compound & space group & case & functional & remark & computed bandgap [eV] & experiment \\
\hline
Nb2O5 & Pmma & - & PBEsol & - & 1.34 & Nb2O5 (phase not stated): band gap 3.4 eV (n-type) \\
CuIn3Sb2Se2 & P-4m2 & on the lattice of CuIn3Sb2Te2 & HSE06 & - & 0.00 & - \\
perovskite TiFeO₃ & Pnma, orthorhombic & - & HSE06 & not the ground state & 1.65 & - \\
C₆H₁₄N₄O₄S₂ & P-1, triclinic & - & HSE06+D3(BJ) & - & 3.66 & - \\
InPS₂Se₂ & P1, triclinic & - & GW (G0W0 from r2SCAN) & - & 3.09 & - \\
G-phase Al₁₂Mn & - & at a pressure of 20 GPa & HSEsol & - & 0.00 & - \\
MnNiO₂F₂ & Cmmm, orthorhombic & - & r²SCAN & not the ground state & 0.00 & - \\
In₃Al₃P₂N₃Sb & Pmm2, orthorhombic & (100) plane strained biaxially by -0.5% & HSE06 & - & 0.00 & - \\
Ga₃Al₂N₃As₂ & C2, monoclinic & (001) plane strained biaxially by -3% & HSE06 & - & 1.54 & - \\
HgGe2O5 & P-1 & - & GW (G0W0 from HSE06) & - & 3.16 & - \\
Nb₂Ga intermetallic & I4/mmm, tetragonal & - & OFR2 & - & 0.00 & - \\
PbSb2O6 & P-31m & -0.75% uniaxial strain along [1-100] & HSE06@PBE & - & 3.09 & PbSb2O6 (P-31m): optical gap 3.54 eV (taking the edge as indirect, at an unstated temperature, by diffuse reflectance, on a powder) \\
barium iridium rhodium phosphide BaIrRhP₂ & I-4m2, tetragonal & - & PBEsol & - & 0.00 & - \\
Sr2Pt4Ga3Al & P-4m2 & -1% uniaxial strain along [001] & MGGAC & - & 0.00 & - \\
ordered Cd₀.₈Mg₀.₂S₀.₂Te₀.₈ & Cm, monoclinic & - & r2SCANh & - & 1.80 & - \\
UFe2In & Fm-3m & - & MS0 & doubtful & 0.00 & - \\
lanthanum yttrium scandium oxide La₂YScO₆ & P-6m2, hexagonal & - & mTASK & - & 3.44 & - \\
C28H18N6 & P-1 & - & N12-SX & - & 0.56 & - \\
barium strontium titanium oxide BaSr₂Ti₃O₉ & P-3m1, trigonal & (0001) plane strained biaxially by +2.4% & HSE06 & - & 3.01 & - \\
europium bismuth antimonide Eu₂BiSb₂ & Immm, orthorhombic & ε_[010] = +2%, uniaxial & PBEsol & - & 0.00 & - \\
Co3NiAl2 & Cm & +1.6% biaxial strain in the (100) plane, other dimensions held & HSE06 & - & 0.00 & - \\
ZnCd₅S₂Te₄ & Cm, monoclinic & - & SCAN & - & 0.79 & - \\
lutetium gallium oxide LuGaO₃ & C2/m, monoclinic & - & r²SCAN & - & 3.84 & - \\
lead tin magnesium telluride PbSnMgTe₃ & Imm2, orthorhombic & (100) plane strained biaxially by +3% & HSE06 & - & 0.30 & - \\
ordered Sn₀.₅Ge₀.₅S₀.₅Se₁.₅ & P3m1, trigonal & +2.4% equibiaxial strain in (0001), other strain components zero & BEEF-vdW & doubtful: the gap is so narrow that the bands may be crossed or inverted & 0.06 & - \\
tetragonal NbYO₄ & I4₁/a, tetragonal & - & evGW0@r2SCAN & - & 6.17 & NbYO4 (C2/c): band gap 4.4 eV (transmittance) \\
TiFe₂In intermetallic & P4/mmm, tetragonal & FM configuration & HSE06 & - & 0.00 & - \\
orthorhombic PbCl₂ & - & shear strain of +0.75% between the [010] and [100] directions & evGW@r2SCAN & - & 5.80 & unstrained PbCl2 (orthorhombic, Pnma): band gap 4.86 eV (5 K, from n=1 and n=2 excitons, assumed hydrogenic, exciton series) \\
Fe₃Co₂Zn₃ intermetallic & R3m, rhombohedral & at a pressure of 3 GPa & PBEsol+DMFT & - & 0.00 & - \\
LuZrSbO6 & P312 & - & vdW-DF-C09 & - & 2.44 & - \\
TaAsP & P2/c, monoclinic & +1.6% uniaxial deformation along [010], cell otherwise fixed & r2SCAN-L & - & 0.00 & - \\
GdCoPb5 & P4/mmm & - & PBEsol+DMFT & 4f levels left out & 0.00 & - \\